DFT results

HSE06 hybrid DFT run on PdAuAgIn2 [P3m1] finished: atomic volume = 20.4 Å^3/atom
DFT-LDA run on WHfSi [Fmmm, #69] finished: density of states within about 0.2 eV of the Fermi energy = 0.650 states/eV per atom
r2SCAN meta-GGA run on NbScSr2O6 [C2/m, #12], +1.2% shear strain between [001] and [010] finished: average nearest-neighbor distance = 2.106 Å, shortest O nearest-neighbour distance = 1.986 Å, distance from oxygen to the furthest atom in its first coordination sphere = 2.096 Å
BEEF-vdW run on YCaB4 [P6/mmm, #191], on the lattice of CaScB4 finished: density of states within about 0.2 eV of the Fermi energy = 0.261 states/eV per atom
DFT (PBEsol) run on NbW2Ta3 [P4/mmm, #123] finished: lowest q = 0 optical phonon frequency ν_opt (minus sign if imaginary) = 66.64 cm^-1
DFT (PBEsol) run on CdZn4O5 [C2/m] finished: atomic volume = 10.4 Å^3/atom
rVV10 run on H4SnNCl3 [R3, #146], at 1.5 GPa finished: lowest q = 0 optical phonon frequency ν_opt (minus sign if imaginary) = 62.00 cm^-1
HSE06 hybrid DFT run on W2Nb [Cmmm], on the lattice of W2Re finished: lowest q = 0 optical phonon frequency ν_opt (minus sign if imaginary) = 134.7 cm^-1
DFT (PBEsol) run on RbInS2 [I-4m2] (remark: without LO-TO splitting) finished: highest optical phonon frequency at Γ = 293 cm^-1
DFT (PBEsol) run on TaWSi2C4 [P3m1, #156] finished: density of states within about 0.2 eV of the Fermi energy = 0.325 states/eV per atom, G_VRH = 93.60 GPa, isotropic Young's modulus in the Voigt–Reuss–Hill (VRH) scheme = 247.1 GPa, elastic modulus C11 = 397.2 GPa, elastic modulus C12 = 128.9 GPa, elastic modulus C13 = 130.7 GPa
WC run on Ta2AlScO8 [Imm2, #44] finished: computed band-gap energy = 2.72 eV
r2SCAN+D3(BJ) run on MgSiO3 [Pmma, #51] finished: atomic volume = 10.7 Å^3/atom [expt.: MgSiO3 (Pbca): volume = 10.41 Å³/atom (diffraction)]
B3PW91 run on scheelite HfGeO4 finished: computed band-gap energy = 6.40 eV
r2SCAN+SOC run on PbMg2S3 [P-3m1, #164] finished: formation energy from the elements = -1.26 eV per atom
TM run on NiAsSe [Pmn21, #31] finished: atomic volume = 16.7 Å^3/atom [expt.: NiAsSe (P213): volume = 16.66 Å³/atom (diffraction)]
r2SCAN meta-GGA run on CdTe, +2.25% shear strain between [001] and [110] (remark: doubtful) finished: static dielectric constant κ = 10.7 [expt.: CdTe (F-43m): static permittivity = 10.4 (single crystal, 293 K, polished on pitch, infrared reflectivity)]
r2SCAN meta-GGA run on V3Co [Pm-3n] finished: atomic volume = 12.3 Å^3/atom
HISS run on α-SnS [Pnma], -3% biaxial strain in the (001) plane finished: lowest q = 0 optical phonon frequency ν_opt (minus sign if imaginary) = 46.11 cm^-1
DFT (PBEsol) run on beta1-AlCu3 [Fm-3m, #225], -0.75% uniaxial strain along [111] finished: atomic volume = 11.9 Å^3/atom
r2SCAN meta-GGA run on Ga3AlCr [R-3m, #166] finished: density = 5.418 g/cm^3, average nearest-neighbor distance = 2.428 Å, lattice constant a = 7.909 Å, lattice parameter c = 4.891 Å, mean interatomic distance between gallium and its 2 nearest neighbouring atoms = 2.424 Å, mean interatomic distance between aluminum and its 2 nearest neighbouring atoms = 2.446 Å
rVV10 run on S [Cmcm, #63], at 2 GPa finished: atomic volume = 22.2 Å^3/atom [expt.: S (Fddd) at ambient pressure: volume = 26.15 Å³/atom (293 K, diffraction)]
HSE06 hybrid DFT run on Rb2InBiBr6 [R3] finished: computed band-gap energy = 2.27 eV
PET-OMat-S (machine-learned potential) run on zinc-blende BeSe [F-43m], +1.6% biaxial strain in the (110) plane finished: atomic volume = 17.8 Å^3/atom
DFT (PBEsol) run on Rb3CsTe2 [P-4m2, #115] finished: elastic modulus C13 = 8.41 GPa, elastic modulus C33 = 20.16 GPa, elastic modulus C44 = 4.66 GPa, polycrystalline Poisson's ratio ν (Hill average) = 0.317, longitudinal wave velocity of the polycrystalline aggregate = 2.364 km/s, v_t (polycrystal) = 1.224 km/s
DD-RSH-CAM run on Li3TaTe4 [P-43m] finished: computed smallest valence-to-conduction band gap at the same k-point = 3.589 eV
HSE06 hybrid DFT run on Pb2GeSi2 [R-3m, #166] finished: computed band-gap energy = 0.00 eV
DFT (PBEsol) run on Ga2SSe2 [Imm2, #44] finished: G_VRH = 21.25 GPa, isotropic Young's modulus in the Voigt–Reuss–Hill (VRH) scheme = 52.33 GPa, polycrystalline Poisson's ratio ν (Hill average) = 0.232, longitudinal wave velocity of the polycrystalline aggregate = 3.613 km/s, v_t (polycrystal) = 2.135 km/s
HSE06 hybrid DFT run on GaAlSc6Si4 [C2/m, #12], +1.6% biaxial strain in the (001) plane finished: density of states within about 0.4 eV of the Fermi energy = 0.414 states/eV per atom, energy relative to the unstrained structure = 7.350 meV atom⁻¹, average in-plane stress (tensile positive) = 3.795 GPa
HSE06 hybrid DFT run on Al2Tl2TeSe3 [P3m1] finished: compression modulus = 47 GPa
HSE12 run on Na2MgZrSe4 [P2/m], +0.5% biaxial strain in the (010) plane finished: computed band-gap energy = 1.75 eV
r2SCAN meta-GGA run on Ta3Mo5 [C2] finished: formation energy from the elements = -0.16 eV per atom
DFT (PBEsol) run on AlB2N3 [Cmc21, #36] finished: atomic volume = 7.2 Å^3/atom